HfSeH2 [R3m] | rev-vdW-DF2 | computed smallest direct gap: 0.421 eV
Tl2HgSiSe4 [No. 121] | MVS | computed smallest direct gap: 1.269 eV
In2Al5Sb7 [R3m] | HSE06 | computed smallest direct gap: 1.426 eV
Cd2Zn3S2Se3 [Imm2], +1% biaxial strain in the (001) plane | RS-DDH | computed smallest direct gap: 2.111 eV
FrRb2Ag3P2 [No. 166] | r2SCAN | computed smallest direct gap: 1.652 eV
Ba2TlTaO6 [No. 225] | r²SCAN+D3(BJ)-ATM | computed smallest direct gap: 3.178 eV
HOF [P212121], at 2 GPa | DD-RSH-CAM | computed smallest direct gap: 11.71 eV
SrCaO2 [No. 141], [110] axis strained by +3%, remaining dimensions unchanged | TASK | computed smallest direct gap: 5.027 eV
Ca2PBr [R-3m], on the lattice of Ca2PI | GLLB-SC | computed smallest direct gap: 3.765 eV
LaAuS2 [No. 11], under uniaxial strain of +2.4% in the [100] direction | HSE06 | computed smallest direct gap: 2.323 eV
Cs2SF4Cl2 [No. 87] | evGW0@r²SCAN | computed smallest direct gap: 5.004 eV
LaScTa2O8 [No. 5], -3% (100) biaxial strain | HSE06 | computed smallest direct gap: 5.402 eV
BeZn4S4Te [No. 160], [11-20] axis strained by -3.6%, remaining dimensions unchanged | PBEsol (remark: doubtful: the gap is so narrow that the bands may be crossed or inverted) | computed smallest direct gap: 0.031 eV
Na2Ge2O5 [C2/m], on the lattice of Na2Ti2O5 | PBEsol (remark: doubtful: two programs disagree under PBEsol) | computed smallest direct gap: 1.013 eV
MgCd3Hg2Te6 [P3m1] | r²SCAN+D3(BJ)-ATM+SOC | computed smallest direct gap: 0.285 eV
LiNCO [No. 63] | HSE06 | computed smallest direct gap: 6.356 eV
Mg3ZnO4 [No. 215] | WC | computed smallest direct gap: 2.698 eV
AlBP2 [No. 156] | TASK | computed smallest direct gap: 1.977 eV
ScInAl2N4 [No. 115] | HSEsol | computed smallest direct gap: 3.159 eV
wurtzite CdO | HSE06 | computed smallest direct gap: 1.116 eV [experiment: CdO (Fm-3m): smallest direct gap = 2.3 eV (approximate)]
cubic BaZrO3, under uniaxial strain of -2% in the [001] direction | HSE06 | computed smallest direct gap: 4.844 eV [experiment: unstrained BaZrO3 (cubic perovskite, Pm-3m): smallest direct gap = 5.3 eV (Γ-Γ)]
PdPbBr6 [R-3m] | HSE06 | computed smallest direct gap: 1.079 eV
HfO2 [No. 29] | rMGGAC | computed smallest direct gap: 5.269 eV [experiment: HfO2 (monoclinic, P21/c): smallest direct gap = 5.61 eV (powder, 300 K, diffuse reflectance)]
AlPS4 [No. 82], +1.5% (001) biaxial strain | LDA | computed smallest direct gap: 2.484 eV